Crystal, Space group, System, Theory, Result, experimental value
monoclinic Zr2Se3, C2/m, -, r2SCAN+rVV10, E_f -1.59 eV/atom, -
tetragonal La4BiTe3, I4/mmm, -, "a learned potential, Reuss's bound at 300 K, on a structure that the potential relaxed and DFT didn't", MLFF Reuss bound on the bulk modulus at room temperature 58.9 GPa, -
monoclinic FeTiO3 (ferrous titanate), Cc, -, "PBEsol+DMFT at 600 K, paramagnetic", largest equal-time local moment ⟨m_z²⟩^(1/2) from dynamical mean-field theory (DMFT) 3.86 Bohr magnetons; maximum single-axis long-lived local moment of the paramagnetic phase from DMFT 3.80 Bohr magnetons, -
calcite-type ferric borate, R-3c, -, r2SCAN+U, "average voltage vs. Li down to 1.5 V 2.14 V; gravimetric Li capacity (1.5 V lower cut-off) 701 mAh/g; volume expansion on discharge to 1.5 V vs. Li metal 60 %; theoretical Fe redox share of the capacity, assuming full reduction 100 %", -
monoclinic GaSiO3, P2_1, -, DFT (r2SCAN), magnetic moment per atom 0.00 μ_B/atom, -
Ca2Nb2O7, Cmcm, (010) surface, DFT (r2SCAN), IP 5.93 eV, -
CrTaO4, I41md, -, DFT (r2SCAN), bulk modulus 234 GPa, "CrTaO4 (alloy, P42/mnm): bulk modulus 181 GPa"
monoclinic TiTa4, C2/m, -, "PBEsol+DMFT at 600 K with a fixed double counting, paramagnetic", theoretical paramagnetic-phase band gap from dynamical mean-field theory 0.0 eV; DFT+DMFT mass enhancement factor 1.06; electronic specific heat coefficient γ per formula unit from dynamical mean-field theory 21.6 mJ/(mol K²); largest equal-time local moment ⟨m_z²⟩^(1/2) from dynamical mean-field theory (DMFT) 1.62 Bohr magnetons; maximum single-axis long-lived local moment of the paramagnetic phase from DMFT 0.25 Bohr magnetons, -
orthorhombic ordered ScTe0.75Se0.25(010) slab, Cmmm, -, DFT (r2SCAN), surface formation energy 0.39 J/m^2, -
trigonal CdSb2O6, P-31m, -, hybrid DFT (HSE06), theoretical energy band gap 3.53 eV, "optical gap 3.48 eV (at an unstated temperature, from a diffuse-reflectance Tauc plot, on a powder)"
orthorhombic CoAsS (cobalt arsenic sulfide), Pmn2_1, -, DFT (r2SCAN), E_f -0.48 eV/atom, -
CsCeS2, R-3m, -, r2SCAN+rVV10, density ρ 4.44 g/cc; decomposition energy ΔE_d (compound minus competing phases) -139 meV atom⁻¹; cohesive energy per atom 4.95 eV/atom, -
tetragonal NaCaYCdF8, I-4m2, -, DFT (r2SCAN), magnetic moment per atom 0.00 μ_B/atom, -
CsCl-type TiRe, -, -, DFT (PBEsol), modulus of rigidity 89 GPa; tensile modulus 238 GPa, -
TlAgS, Pnma, -, HSE06+D3, theoretical energy band gap 1.22 eV, -
AuCu3-type YIn3, Pm-3m, spin-restricted, DFT (r2SCAN), modulus of rigidity 25.8 GPa; tensile modulus 67.8 GPa, -